Computed values

Calculations on AuNa₃I₂ (I4/mmm, tetragonal) with HISS+SOC yield a c13 of 7.04 GPa, a c33 of 35.12 GPa, a c44 of 6.00 GPa, an isotropic Poisson ratio (VRH) of 0.278, a vL (polycrystal) of 2.517 km s⁻¹ and a polycrystalline transverse sound velocity of 1.396 km s⁻¹.
Calculations on GaSnAgF₆ (P312, trigonal) with DD-RSH-CAM yield a calculated band gap Eg of 6.18 eV.
With SCAN+rVV10, we obtain for LiPtTi₄ (P4/mmm, tetragonal) (-0.8% equibiaxial strain in (110)) a calculated band gap Eg of 0.00 eV.
Calculations on In3Al2As2Sb3 (R3m) with PBEsol yield a lowest zone-center optical phonon frequency (negative if imaginary) of 26.08 1/cm.
With PBEsol, we obtain for VAs (I4₁md, tetragonal) a calculated band gap Eg of 0.00 eV. Measurements on VAs (Pnma) find a band gap of 0 eV (metallic, no gap).
With EAM (force field), we obtain for beta-AuTi₃ (Pm-3n, cubic) a lowest zone-center optical phonon frequency (negative if imaginary) of 55.65 1/cm.
With HSE06, we obtain for ZrAg₂RbKTe₄ (P2, monoclinic) (remark: without LO-TO splitting) a top zone-centre optical mode of 232 1/cm.
With HSE06, we obtain for ZrCdO₃ (Pnma, orthorhombic) a calculated minimum direct band gap of 4.163 eV.
With HSE06, we obtain for Sn₃AgSr₂ (Cm, monoclinic) (remark: without LO-TO splitting) a top zone-centre optical mode of 145 1/cm.
Calculations on In2Al3N5 (R3m) (-1% biaxial strain in the (0001) plane) with r²SCAN yield a relative change in the (0001) interplanar spacing of 0.461 %.
Calculations on Mg₅Hg₃S₅Se₃ (P3m1, trigonal) with r²SCAN yield a volume per atom of 25.2 Å^3/atom.
Calculations on CuAu₂PSe₄ (I-4, tetragonal) with r²SCAN yield a calculated density of 7.265 g/cc, an average nearest-neighbor distance ⟨dNN⟩ of 2.377 Å, a length of lattice vector a of 5.827 Å, a c-axis length of 10.83 Å and an average distance d_avg from Au to the 4 nearest atoms of 2.607 Å.
With r²SCAN+rVV10+SOC, we obtain for W₄HfS₁₀ (C2/m, monoclinic) a calculated band gap Eg of 0.00 eV.
With LDA, we obtain for YSeH (P63/mmc) a ΔHf of -1.58 eV/atom.
With r²SCAN, we obtain for VS₂ (R-3m, rhombohedral) a density of states within about 0.2 eV of the Fermi energy of 0.317 states/eV per atom, a Fermi-surface average of vF of 1.580 10⁵ m/s, a spin polarisation near the Fermi level of 58.85 % and a maximum local spin moment of 1.135 μB.
Calculations on AuAsSe (Cm) (on the lattice of AuAsTe) with LDA yield a density of states within about 0.2 eV of the Fermi energy of 0.307 states/eV per atom.